triclinic GaBiSSe3 (No. 1) was studied in r²SCAN, where its volume equals 31 A^3/atom.
trigonal Sr2ZnAs2 (No. 156) was studied in r²SCAN, where its volume equals 30 A^3/atom.
Within GFN1-xTB (tight binding), rhombohedral In3Ga2Tl2P7 (No. 160) is found to have a volume of 26 A^3/atom.
SrSn4Se5 (Immm) (-1% uniaxial strain along [010]) was studied in PET-OMAD-S (machine-learned potential), where its volume equals 27 A^3/atom.
trigonal CoPdCu2In (No. 156) was studied in mBEEF (remark: not the ground state), where its volume equals 15 A^3/atom.
Within GGA-PBEsol, monoclinic Cs2Mg2Au2SeS3 (No. 8) is found to have a volume of 27 A^3/atom.
Within r2SCAN+D3(BJ), monoclinic Al2HfN2 (No. 12) is found to have a volume of 11 A^3/atom.
rhombohedral TiTa3Nb2N6 (No. 155) was studied in BEEF-vdW, where its volume equals 11 A^3/atom.
Within r²SCAN, cubic LuIr2 (No. 227) is found to have a volume of 17 A^3/atom. In experiments on it, the volume is 17.25 Å³/atom (diffraction).
rhombohedral MgZn3Si2S8 (No. 166) was studied in r²SCAN, where its volume equals 18 A^3/atom.
Within r2SCAN+SOC, cubic Ba2ZnWO6 (barium zinc tungstate) (No. 225) (+3.6% biaxial strain in the (110) plane) is found to have a volume of 14 A^3/atom. Experiment gives unstrained Ba2ZnWO6 (Fm-3m) a volume of 13.37 Å³/atom (diffraction).
hexagonal BaPtTe (No. 194) was studied in PET-OMAD-S (machine-learned potential), where its volume equals 28 A^3/atom.
Pb2CdSnTe4 (P4mm) (-0.8% biaxial strain in the (110) plane) was studied in HSE, where its volume equals 32 A^3/atom.
rhombohedral Cd2Zn3Se3Te2 (No. 160) (+0.5% biaxial strain in the (11-20) plane) was studied in PET-OMat-S (machine-learned potential), where its volume equals 29 A^3/atom.
hexagonal SiGe (No. 187) (at 1.5 GPa) was studied in GFN1-xTB (tight binding), where its volume equals 23 A^3/atom.
rhombohedral KLi3AgNBr2 (No. 160) was studied in PET-OMat-S (machine-learned potential), where its volume equals 21 A^3/atom.
tetragonal Na2TeO4 (sodium tellurate) (No. 121) was studied in r²SCAN, where its volume equals 19 A^3/atom. In the lab, Na2TeO4 (Pbcn) shows a volume of 13.22 Å³/atom (diffraction).
Within SevenNet-l3i5 (machine-learned potential), tetragonal CaLuZn (No. 107) is found to have a volume of 27 A^3/atom.
rhombohedral ZnScS2 (No. 166) was studied in PET-OMAD-S (machine-learned potential), where its volume equals 17 A^3/atom.
Within PET-OMAD-S (machine-learned potential), tetragonal La2Zn2PSbO2 (No. 99) (+3% uniaxial strain along [100]) is found to have a volume of 19 A^3/atom.
tetragonal CuInSiS4 (No. 82) was studied in r²SCAN, where its volume equals 22 A^3/atom.
Mg4STe3 (R3m) was studied in r²SCAN, where its volume equals 31 A^3/atom.
Within MS-B86bl, CaAuAs (P63mc) (remark: doubtful) is found to have a volume of 23 A^3/atom.
Within r2SCAN+rVV10, HfTiO (P3m1) is found to have a volume of 14 A^3/atom.